Calculated properties

Crystal, Symmetry, Method, Remark, Result, experimental value
In3Al2GaN6, P31m, PBEsol, -, Vickers hardness HV from an empirical formula 11.16 GPa; polycrystalline P-wave velocity 6.638 km s⁻¹; transverse acoustic velocity vT in polycrystalline form 3.554 km s⁻¹; elastic Debye temperature θD 501.8 K, -
ordered Si0.5Ge2.5N4, "R-3m, rhombohedral", PBEsol, -, Vickers hardness HV from an empirical formula 27.09 GPa; polycrystalline P-wave velocity 8.846 km s⁻¹; transverse acoustic velocity vT in polycrystalline form 5.388 km s⁻¹; elastic Debye temperature θD 831.9 K, -
In2Al2AsP2Sb, Pm, PBEsol, -, Vickers hardness HV from an empirical formula 4.776 GPa; polycrystalline P-wave velocity 4.896 km s⁻¹; transverse acoustic velocity vT in polycrystalline form 2.679 km s⁻¹; elastic Debye temperature θD 302.0 K, -
ordered AlAs0.75P0.25, "P-43m, cubic", revPBE+D3(BJ), -, Vickers hardness HV from an empirical formula 6.369 GPa; polycrystalline P-wave velocity 6.267 km s⁻¹; transverse acoustic velocity vT in polycrystalline form 3.484 km s⁻¹; elastic Debye temperature θD 414.0 K, -
ordered Sn0.25Si0.75C, "P-43m, cubic", PBEsol, -, Vickers hardness HV from an empirical formula 22.30 GPa; polycrystalline P-wave velocity 9.343 km s⁻¹; transverse acoustic velocity vT in polycrystalline form 5.726 km s⁻¹; elastic Debye temperature θD 832.1 K, -
SnSi7Ge8, F-43m, r²SCAN, -, Vickers hardness HV from an empirical formula 8.867 GPa; polycrystalline P-wave velocity 6.125 km s⁻¹; transverse acoustic velocity vT in polycrystalline form 3.740 km s⁻¹; elastic Debye temperature θD 437.8 K, -
willemite-II silicon nitride, -, PET-OMat-S+D3(BJ) (machine-learned potential), -, Vickers hardness HV from an empirical formula 24.54 GPa; polycrystalline P-wave velocity 11.72 km s⁻¹; transverse acoustic velocity vT in polycrystalline form 6.843 km s⁻¹; elastic Debye temperature θD 1064 K, "Si3N4 (phase not stated): Knoop hardness 17 GPa (load 0.05 kgf), longitudinal speed of sound 10607 m/s (ceramic), transverse speed of sound 6.2 km/s, Debye temperature 1248 K"
Si5C3, "P-43m, cubic", r2SCAN+rVV10, -, Vickers hardness HV from an empirical formula 20.11 GPa; polycrystalline P-wave velocity 10.89 km s⁻¹; transverse acoustic velocity vT in polycrystalline form 6.736 km s⁻¹; elastic Debye temperature θD 953.5 K, -
Al5GaN4AsP, "P3, trigonal", PBEsol, -, Vickers hardness HV from an empirical formula 10.71 GPa; polycrystalline P-wave velocity 7.850 km s⁻¹; transverse acoustic velocity vT in polycrystalline form 4.377 km s⁻¹; elastic Debye temperature θD 606.3 K, -
B6P5N, "P31m, trigonal", GFN1-xTB (tight binding), -, Vickers hardness HV from an empirical formula 23.54 GPa; polycrystalline P-wave velocity 11.47 km s⁻¹; transverse acoustic velocity vT in polycrystalline form 7.207 km s⁻¹; elastic Debye temperature θD 1069 K, -
ordered InP0.75Sb0.25, "P-43m, cubic", PET-MAD-S 1.6 (machine-learned potential), -, Vickers hardness HV from an empirical formula 3.981 GPa; polycrystalline P-wave velocity 4.316 km s⁻¹; transverse acoustic velocity vT in polycrystalline form 2.290 km s⁻¹; elastic Debye temperature θD 251.4 K, -
Al3AsPSb, "C2221, orthorhombic", PBEsol, -, Vickers hardness HV from an empirical formula 5.493 GPa; polycrystalline P-wave velocity 5.746 km s⁻¹; transverse acoustic velocity vT in polycrystalline form 3.197 km s⁻¹; elastic Debye temperature θD 367.5 K, -
In2Ga3BAl2P8, "Pm, monoclinic", PBEsol, -, Vickers hardness HV from an empirical formula 7.096 GPa; polycrystalline P-wave velocity 6.163 km s⁻¹; transverse acoustic velocity vT in polycrystalline form 3.486 km s⁻¹; elastic Debye temperature θD 424.1 K, -
B6PN5, "P31m, trigonal", PBEsol, -, Vickers hardness HV from an empirical formula 45.46 GPa; polycrystalline P-wave velocity 14.59 km s⁻¹; transverse acoustic velocity vT in polycrystalline form 9.427 km s⁻¹; elastic Debye temperature θD 1628 K, -
ordered AlAs0.25P0.5Sb0.25, "Amm2, orthorhombic", PBE, -, Vickers hardness HV from an empirical formula 5.932 GPa; polycrystalline P-wave velocity 6.116 km s⁻¹; transverse acoustic velocity vT in polycrystalline form 3.495 km s⁻¹; elastic Debye temperature θD 402.8 K, -
ordered InAs0.25P0.75, "P-43m, cubic", PBEsol, -, Vickers hardness HV from an empirical formula 4.643 GPa; polycrystalline P-wave velocity 4.578 km s⁻¹; transverse acoustic velocity vT in polycrystalline form 2.481 km s⁻¹; elastic Debye temperature θD 278.0 K, -
B3PN2, "Cmc21, orthorhombic", GFN1-xTB (tight binding), -, Vickers hardness HV from an empirical formula 36.14 GPa; polycrystalline P-wave velocity 13.48 km s⁻¹; transverse acoustic velocity vT in polycrystalline form 8.552 km s⁻¹; elastic Debye temperature θD 1416 K, -
GaB3Sb4, "P-43m, cubic", LDA, "doubtful: the k-mesh, or the interpolation on it, may be too coarse", Vickers hardness HV from an empirical formula 8.581 GPa; polycrystalline P-wave velocity 5.195 km s⁻¹; transverse acoustic velocity vT in polycrystalline form 3.036 km s⁻¹; elastic Debye temperature θD 370.3 K, -
tin nitride, "I-43d, cubic", r²SCAN, -, Vickers hardness HV from an empirical formula 7.326 GPa, Sn3N4 (Fd-3m): Vickers hardness 11 GPa (load 1 N)
InGa2Al3P6, "P31m, trigonal", PBE, -, Vickers hardness HV from an empirical formula 6.675 GPa; polycrystalline P-wave velocity 6.381 km s⁻¹; transverse acoustic velocity vT in polycrystalline form 3.645 km s⁻¹; elastic Debye temperature θD 432.5 K, -
ordered Sn0.75Si0.25C, "P-43m, cubic", LDA, -, Vickers hardness HV from an empirical formula 15.96 GPa; polycrystalline P-wave velocity 6.888 km s⁻¹; transverse acoustic velocity vT in polycrystalline form 4.072 km s⁻¹; elastic Debye temperature θD 556.2 K, -
In3Al3Sb2PAs3, "P31m, trigonal", PBEsol, -, Vickers hardness HV from an empirical formula 4.387 GPa; polycrystalline P-wave velocity 4.544 km s⁻¹; transverse acoustic velocity vT in polycrystalline form 2.472 km s⁻¹; elastic Debye temperature θD 274.0 K, -
ordered AlP0.25Sb0.25As0.5, "Pm, monoclinic", PBEsol, -, Vickers hardness HV from an empirical formula 5.657 GPa; polycrystalline P-wave velocity 5.769 km s⁻¹; transverse acoustic velocity vT in polycrystalline form 3.229 km s⁻¹; elastic Debye temperature θD 372.5 K, -
In4AsN3, "P-43m, cubic", PET-MAD-S 1.6 (machine-learned potential), -, Vickers hardness HV from an empirical formula 6.253 GPa; polycrystalline P-wave velocity 4.963 km s⁻¹; transverse acoustic velocity vT in polycrystalline form 2.519 km s⁻¹; elastic Debye temperature θD 318.8 K, -
ordered Sn0.2Si0.1Ge0.7C, "C2, monoclinic", GFN1-xTB (tight binding), -, Vickers hardness HV from an empirical formula 15.38 GPa; polycrystalline P-wave velocity 7.109 km s⁻¹; transverse acoustic velocity vT in polycrystalline form 4.129 km s⁻¹; elastic Debye temperature θD 588.9 K, -
ordered In0.75Ga0.25Sb0.25P0.75, "R3m, rhombohedral", r²SCAN, -, Vickers hardness HV from an empirical formula 5.078 GPa; polycrystalline P-wave velocity 4.687 km s⁻¹; transverse acoustic velocity vT in polycrystalline form 2.609 km s⁻¹; elastic Debye temperature θD 290.4 K, -
SnGe4CSi14, "P1, triclinic", PBE, -, Vickers hardness HV from an empirical formula 9.089 GPa; polycrystalline P-wave velocity 7.019 km s⁻¹; transverse acoustic velocity vT in polycrystalline form 4.254 km s⁻¹; elastic Debye temperature θD 512.8 K, -
Al6SbP2As3, "P31m, trigonal", PBEsol, -, Vickers hardness HV from an empirical formula 5.700 GPa; polycrystalline P-wave velocity 5.996 km s⁻¹; transverse acoustic velocity vT in polycrystalline form 3.314 km s⁻¹; elastic Debye temperature θD 386.8 K, -
In2GaAsP2, Cc, PBEsol, -, Vickers hardness HV from an empirical formula 5.358 GPa; polycrystalline P-wave velocity 4.814 km s⁻¹; transverse acoustic velocity vT in polycrystalline form 2.674 km s⁻¹; elastic Debye temperature θD 306.0 K, -
ordered AlSb0.75As0.25, "P-43m, cubic", r2SCAN+D3(BJ), -, Vickers hardness HV from an empirical formula 5.302 GPa; polycrystalline P-wave velocity 5.116 km s⁻¹; transverse acoustic velocity vT in polycrystalline form 2.906 km s⁻¹; elastic Debye temperature θD 319.2 K, -